Calculated properties

| Crystal | Symmetry | Case | Method | Remark | Result | experiment |
|---|---|---|---|---|---|---|
| gallium vanadium oxide Ga₂V₂O₇ | No. 12 | - | PBEsol | without LO-TO splitting | highest zone-center phonon 816 cm⁻¹ | - |
| Ba-Ca-Mg-Bi compound BaCaMg₄Bi₄ | No. 65 | - | r²SCAN | - | volume 31 Å³ per atom | - |
| Pb₁₂S₁₀TeSe | No. 12 | - | r2SCAN+rVV10 | - | calculated band gap 0.7 eV | - |
| yttrium nickel silicide Y₃Ni₂Si₂ | No. 71 | (100) surface, film thickness 10.0 Å | MACE-MPA-0 (machine-learned potential) | - | surface energy 1.4 J/m² | - |
| V-Cr compound V₃Cr | No. 123 | - | PBEsol | - | bulk modulus 216 GPa | - |
| Mg2NiAg | P4/mmm | Au substituting for Ag, 1 in 8 | PBEsol+DMFT | - | largest lasting moment of a d shell in the paramagnet 0.080 μB; largest instantaneous moment of a d shell 0.850 μB | - |
| niobium boride Nb₃B₂ | No. 127 | - | PBEsol | - | density of states within about 0.4 eV of the Fermi level 0.319 states/eV per atom | - |
| Au-In compound AuIn | No. 63 | (001) surface, film thickness 8.5 Å | PBEsol | - | surface energy 0.9 J/m² | - |
| Fe-Zn compound FeZn₂ | No. 63 | (010) surface, film thickness 13.9 Å | HSE06 | - | calculated band gap 0.0 eV | - |
| CsCaN3O6 | R3 | neutral Ca vacancy, 44-atom cell, from the pure elements | MACE-MPA-0 (machine-learned potential) | - | formation energy 6.9 eV | - |
| Au-Ag-In compound AuAg₅In₂ | No. 55 | Cd substituting for Ag (CdAg) (site 3 of 3), 1 of 20 replaced | r²SCAN | - | lattice constant a 6.002 Å; lattice constant b 12.07 Å; lattice constant c 4.081 Å; mean distance from the doped site to its 12 nearest neighbours 2.991 Å; change in volume per atom 0.669 % | - |
| 3R-CuAlO₂ | - | As substituting for Al (AsAl), 1 of 7 replaced | HISS | - | calculated widest gap near the Fermi level 3.971 eV; calculated gap between filled and empty levels 3.971 eV | - |
| Mg₂Cd₂S₃Se (010) surface | No. 8 | film thickness 4.1 Å | PBEsol+D3(BJ) | doubtful: it includes the strain energy of another functional's geometry | surface energy 0.6 J/m² | - |
| SnGe11 | Pm | neutral Ge vacancy (site 5 of 11), 24-atom cell | r²SCAN | - | mean outward shift of the defect site's first shell of neighbours -0.053 Å; largest shift of a host atom 0.351 Å | - |
| calcium zinc oxide Ca₃ZnO | No. 166 | - | LDA | - | density of states within about 0.4 eV of the Fermi level 0.648 states/eV per atom | - |
| Mg-Cd-Cu-Ga compound MgCdCu₃Ga | No. 186 | - | optB86b-vdW | - | density of states within about 0.4 eV of the Fermi level 0.202 states/eV per atom | - |
| Hf-Fe-In compound Hf₃Fe₂In₃ | No. 157 | Ga substituting for In (GaIn), 1 of 9 replaced | HSE06 | - | substitution energy -0.4 eV | - |
| YTaN₂O | No. 26 | - | HSE06 | - | calculated smallest direct gap 3.802 eV; hole mass (harmonic mean over directions) 0.863 m_e | YTaN2O (alloy, Pnma): band gap 2.1 eV (diffuse reflectance) |
| Au-Ag compound Au₇Ag₂ | No. 162 | (0001) surface, film thickness 14.2 Å | LDA | doubtful: it includes the strain energy of another functional's geometry | surface energy 1.3 J/m² | - |
| Mg-La-Zn-In compound MgLaZnIn | No. 216 | - | HSE06 | doubtful: the gap is so narrow that the bands may be crossed or inverted | calculated band gap 0.1 eV | - |
| Ca-Au-Al compound CaAu₈Al₄ | No. 12 | In substituting for Al (InAl), 1 of 8 replaced | PBEsol | - | substitution energy 0.9 eV | - |
| Pt₃SeS₅ | - | isolated sheet | HSE06 | doubtful | electron affinity 4.2 eV | - |
| CsCl-type FeSi | - | Ta substituting for Fe (TaFe), 1 of 16 replaced | optB88-vdW | doubtful: it includes the strain energy of another functional's geometry | substitution energy 2.7 eV | - |
| strontium platinum oxide SrPtO₃ | No. 148 | (112̄0) surface, film thickness 11.1 Å | r2SCAN+D3(BJ) | - | ionization energy 4.7 eV | - |
| LaScAgGa | F-43m | - | PBEsol | - | lowest optical phonon at the zone centre (negative if imaginary) 73.54 cm⁻¹ | - |
| Ca-Ga-Al compound Ca₃Ga₄Al₂ | No. 12 | neutral antisite Al on the Ca sublattice (AlCa) (12-fold site), 27-atom cell, μi = μi(pure element) | r2SCAN+SOC | doubtful: it includes the strain energy of another functional's geometry | formation energy 2.7 eV | - |
| GeSiS₃ | No. 14 | - | r2SCAN+rVV10 | - | hole mass (harmonic mean over directions) 3.590 m_e | - |
| indium gallium telluride In₃Ga₂Te₅ | No. 12 | Sb substituting for In (SbIn) (site 1 of 2), 11.1% Sb doping | HSE06 | - | density of states within about 0.4 eV of the Fermi level 0.354 states/eV per atom | - |
| Ti5NbCN5 | P3m1 | neutral C interstitial, 48-atom cell | GAM | - | density of states within about 0.4 eV of the Fermi level 0.397 states/eV per atom | - |
| Sc-Pt-In compound Sc₄PtIn₃ | No. 123 | neutral Sc vacancy (VSc) (12-fold site), 32-atom cell, μi = μi(pure element) | PET-OMat-S (machine-learned potential) | - | formation energy 1.3 eV | - |
| palladium germanide Pd₃Ge₄ | No. 166 | (112̄0) surface, film thickness 3.9 Å | PBEsol | - | calculated band gap 0.0 eV | - |
| Ta-Ru compound Ta₅Ru | No. 65 | - | r²SCAN | - | lattice constant a 4.647 Å; lattice constant b 13.76 Å; lattice constant c 3.223 Å; density 16.21 g/cm³; mean distance to the nearest neighbour 2.778 Å; shortest distance between two atoms 2.748 Å | - |